Computed values

Formula, Symmetry, Case, Functional, Remark, Result, experiment
BiRhI6, C2, -, HSE06+D3(BJ), -, calculated minimum vertical band gap 2.001 eV; G_VRH 8.25 GPa; aggregate Young's modulus Y (VRH) 21.18 GPa; ν (Hill average) 0.284, -
BiHgZn2I3, No. 6, -, DFT (r2SCAN), -, ρ 5.494 g/cc; mean distance to the closest neighbouring atom 2.703 Å; a-axis lattice constant 7.513 Å; b-axis lattice constant 4.692 Å; c 7.906 Å; lattice angle β of the conventional cell 92.69 degrees, -
BiBaNa, No. 129, -, DFT-PBEsol, -, C33 34.41 GPa; C44 14.67 GPa; ν (Hill average) 0.244; polycrystalline longitudinal elastic wave velocity v_l 2.862 km s⁻¹; polycrystalline shear wave velocity 1.665 km s⁻¹; Debye temperature derived from elastic moduli 166.5 K, -
GaAl3N2Bi2, No. 35, -, MACE-MPA-0 (machine-learned potential), doubtful: it relaxed to a cell whose proportions differ from the given one's by over 8%, atomic volume 20.0 Å³/atom, -
wurtzite AlSb, P63mc, -, TM, -, ΔE_f -0.04 eV atom⁻¹, "AlSb (sphalerite, F-43m): formation enthalpy = -12.44 kcal/mol (298 K, extrapolated from 800 K with constant ΔCp, solid-electrolyte emf)"
Al4Se3S2, No. 12, -, MACE-MPA-0 (machine-learned potential), -, ΔE_f -0.73 eV atom⁻¹, -
OsPt4, I4/m, -, hybrid DFT (HSE06), -, atomic volume 14.8 Å³/atom, -
Zr4Ru, I4/m, -, hybrid DFT (HSE06), -, atomic volume 20.7 Å³/atom, -
Au2MgGeS4, No. 82, -, DFT (r2SCAN), -, conduction-band effective mass 0.14 m₀, -
Cs2N3Br, P4/mbm, -, revTPSS, doubtful, m_h* (harmonic average over directions) 3.252 m₀, -
GaAl6BN8, F-43m, -, DFT (r2SCAN), without LO-TO splitting, maximum zone-center phonon frequency (no LO-TO splitting) 796 cm⁻¹, -
ReHfS2Te2, No. 156, -, rVV10, -, B_0 42 GPa, -
pyrite-type platinum diphosphide, -, -, hybrid DFT (HSE06), -, calculated minimum vertical band gap 2.196 eV, -
Sn2YCa, No. 123, -, HSEsol, -, C44 28.68 GPa; ν (Hill average) 0.287; polycrystalline longitudinal elastic wave velocity v_l 4.013 km s⁻¹; polycrystalline shear wave velocity 2.193 km s⁻¹; Debye temperature derived from elastic moduli 244.4 K, -
Fr2NbSeCl5, I4mm, -, revM06, -, calculated E_g 4.48 eV, -
Pd3W, No. 139, under uniaxial strain of +1% in the [110] direction, PET-OMAD-S (machine-learned potential), -, elastic strain energy 1.268 meV atom⁻¹; uniaxial stress (tension positive) 2.658 GPa, -
lead metatantalate (PbTa2O6), No. 12, -, DFT (r2SCAN), -, ρ 8.256 g/cc; b-axis lattice constant 3.856 Å; c 7.603 Å; lattice angle β of the conventional cell 114.2 degrees; average distance between Ta and its 6 nearest neighbours 2.017 Å, -
YGe3, No. 63, -, DFT-PBEsol, without LO-TO splitting, maximum zone-center phonon frequency (no LO-TO splitting) 252 cm⁻¹, -
Ga5As4Sb, I-4, -, DFT (LDA), -, ΔE_f -0.28 eV atom⁻¹, -
BaAgC2, P4/mmm, -, SevenNet-l3i5 (machine-learned potential), -, ΔE_f 1.45 eV atom⁻¹, -
CuHg2GaS4, I-4, -, DFT (LDA), -, atomic volume 21.0 Å³/atom, -
CrRbF6, No. 148, (0001) plane strained biaxially by -2.4%, DFT-PBEsol, -, net spin moment 0.12 μB/atom, -
NiAs-type niobium monosulfide, No. 194, under uniaxial strain of -2% in the [1-100] direction, DFT (LDA), -, wavenumber of the lowest-lying optical phonon at the Brillouin zone centre (negative if imaginary) 153.7 cm⁻¹, -
B4N3As, No. 156, "(0001) plane strained biaxially by +2.4%, remaining dimensions unchanged", v2-sregTM, -, calculated E_g 0.00 eV, -
Hg2Mg4Se4TeS, No. 8, -, DFT (r2SCAN), -, ρ 4.857 g/cc; mean distance to the closest neighbouring atom 2.581 Å; a-axis lattice constant 15.79 Å; b-axis lattice constant 4.301 Å; c 10.17 Å; lattice angle β of the conventional cell 105.5 degrees, -
CdCa4, No. 87, -, PET-OMAD-S (machine-learned potential), -, ΔE_f -0.13 eV atom⁻¹, -
InRuBa2O6, No. 225, (111) plane strained biaxially by +1%, DFT (r2SCAN), not the ground state, largest local spin magnetic moment μ_spin 1.766 Bohr magnetons; elastic strain energy 2.480 meV atom⁻¹; average in-plane stress (tensile positive) 2.833 GPa, -
phosphorus (P), No. 164, -, optPBE-vdW, -, atomic volume 22.6 Å³/atom, "P (Cmce): volume = 19.03 Å³/atom (293 K, diffraction)"
B8P3As4Sb, No. 6, -, r²SCAN+D3(BJ)-ATM, -, calculated E_g 0.92 eV, -
AgHgAlTe3, Cm, -, DFT-PBEsol, without LO-TO splitting, maximum zone-center phonon frequency (no LO-TO splitting) 318 cm⁻¹, -
CdSiF6, No. 148, (10-10) plane strained biaxially by +2%, SevenNet-0 (machine-learned potential), -, wavenumber of the lowest-lying optical phonon at the Brillouin zone centre (negative if imaginary) 88.94 cm⁻¹, -
beta1-AlCu3, -, -, AM05, -, density of states within about 0.2 eV of the Fermi energy 0.265 states/eV per atom; average Fermi velocity 11.80 10⁵ m/s, -